At the HSE06@PBE level, ZrSiC2 (R3m, no. 160) shows a calculated minimum direct band gap of 1.817 eV. According to PBE0@PBE, a sheet of HfPtS4 (P2/m, no. 10) (2 ML) has a calculated minimum direct band gap of 2.624 eV. At the PBE0@PBE level, zinc-blende CdSe (F-43m) shows a calculated minimum direct band gap of 2.099 eV. When it is measured, the band gap is 1.7 eV (zincblende, 300 K). According to GGA-PBEsol, tetragonal scheelite BiVO4 (I41/a, no. 88) has a calculated minimum direct band gap of 2.079 eV. At the GLLB-SC level, the chalcopyrite ZnSiP2 (110) surface (I-42d, no. 122) (9.5 Å slab) shows a calculated minimum direct band gap of 2.100 eV. Experimentally, bulk ZnSiP2 (I-42d) has a smallest direct gap of 3.03 eV (80 K, thermoreflection). According to GGA-PBE, the zinc blende AlP (110) surface (11.6 Å slab) has a calculated minimum direct band gap of 1.691 eV. Measurements on bulk AlP (F-43m) find a smallest direct gap of 3.62 eV (experimental value from Madelung's handbook). At the HSE06 level, the (110) surface of YScN2 (P4/mmm) (11.8 Å film) shows a calculated minimum direct band gap of 1.071 eV. According to HSE06@PBE, a (110) film of BaTe (about 10 Å thick, with Sr for the outermost Ba) has a calculated minimum direct band gap of 2.589 eV. At the GGA-PBE level, a sheet of WMo2S6 (Cm) (1 layer) shows a calculated minimum direct band gap of 1.723 eV. At the PBE+U level, ordered Mg0.25Cd0.5Zn0.25Te (Cm, no. 8) shows a calculated minimum direct band gap of 1.013 eV. According to GGA-PBEsol, the InScO3 (11-20) surface (P3m1, no. 156) (11.8 Å slab) has a calculated minimum direct band gap of 2.188 eV. At the HSE06@PBE level, ordered Mg0.5Zn0.5Te (Pmc21, no. 26) shows a calculated minimum direct band gap of 2.314 eV. At the GGA-PBE level, the HfZr2S6 (11-20) surface (P-3m1, no. 164) (4.7 Å slab) shows a calculated minimum direct band gap of 0.629 eV. At the LDA level, ZnSiN2 (P3m1) shows a calculated minimum direct band gap of 0.653 eV. At the r2SCAN+D3(BJ)-ATM level, the vacancy-ordered double perovskite Cs2PtBr6 (110) surface (11.3 Å slab) shows a calculated minimum direct band gap of 1.554 eV. When bulk Cs2PtBr6 (Fm-3m) is measured, the optical gap is 1.88 eV (powder). At the HSE06@PBE level, a sheet of ordered InTe0.5Se0.5 (R3m, no. 160) (3 ML) shows a calculated minimum direct band gap of 1.046 eV. According to GLLB-SC, defect stannite ZnIn2Se4 has a calculated minimum direct band gap of 1.763 eV. In experiments on ZnIn2Se4 (I-42m), the band gap is 1.82 eV (film, 293 K, optical absorption). At the HSE03 level, the AlBN2 (11-20) surface (R3m, no. 160) (7.2 Å slab) shows a calculated minimum direct band gap of 2.875 eV. According to HSE06@PBE, the beta-Y2Si2O7 (110) surface (5.4 Å slab) has a calculated minimum direct band gap of 5.474 eV. According to r²SCAN, the Li2SnN2 (11-20) surface (P-3m1, no. 164) (6.5 Å slab) has a calculated minimum direct band gap of 1.229 eV. According to r2SCAN+D3(BJ), the AlN (10-10) surface (8.1 Å slab) has a calculated minimum direct band gap of 3.142 eV. In experiments on bulk AlN (P63mc), the band gap is 5.9 eV. At the GGA-PBEsol level, the Cd3SeTe2 (010) surface (Imm2, no. 44) (13.5 Å slab) shows a calculated minimum direct band gap of 1.062 eV. According to GGA-PBEsol, Ga2Al3NP4 (Cm, no. 8) has a calculated minimum direct band gap of 1.073 eV. At the GGA-PBE level, ordered Ga0.4Al0.6As (Imm2, no. 44) shows a calculated minimum direct band gap of 1.072 eV. At the LDA level, the rock salt MgS (001) surface (Fm-3m, no. 225) (10.4 Å slab) shows a calculated minimum direct band gap of 3.111 eV. At the GGA-PBEsol level, the tetragonal WO3 (100) surface (P4/ncc, no. 130) (10.5 Å slab) shows a calculated minimum direct band gap of 1.515 eV. Experimentally, bulk WO3 (P21/c) has a smallest direct gap of 3.5 eV (direct optical gap, photoelectrochemical). At the PBE0 level, the AlNbO4 (010) surface (Pbcn, no. 60) (5.6 Å slab) shows a calculated minimum direct band gap of 6.356 eV. According to GGA-PBEsol, M'-YTaO4 (P2/c) has a calculated minimum direct band gap of 4.282 eV. When YTaO4 (C2/c) is measured, the optical gap is 5.0 eV (single crystal, absorption edge from Tauc plots of polarized transmittance). According to PBEsol+D3(BJ), a sheet of Bi2Te3 (R-3m) (2 layers) has a calculated minimum direct band gap of 0.604 eV. In experiments on bulk Bi2Te3 (R-3m), the smallest direct gap is 0.18 eV. According to LDA, the B4 MgO (11-20) surface (16.5 Å slab) has a calculated minimum direct band gap of 3.104 eV. Experimentally, bulk MgO (rock-salt, Fm-3m) has a band gap of 7.8 eV (approximate). At the HSE06@PBE level, the InAl2P3 (100) surface (Imm2, no. 44) (8.0 Å slab) shows a calculated minimum direct band gap of 2.520 eV. According to HSE06@PBE, ZrSiO4 (F-43m, no. 216) has a calculated minimum direct band gap of 6.480 eV.